DFT results

As measured, unstrained NaBr (Fm-3m) has a band gap of 7.1 eV.
Q: What does WC give for B1 NaBr (+3% [001] uniaxial strain)?
A: The calculated direct gap E$_g$,dir is 3.892 eV.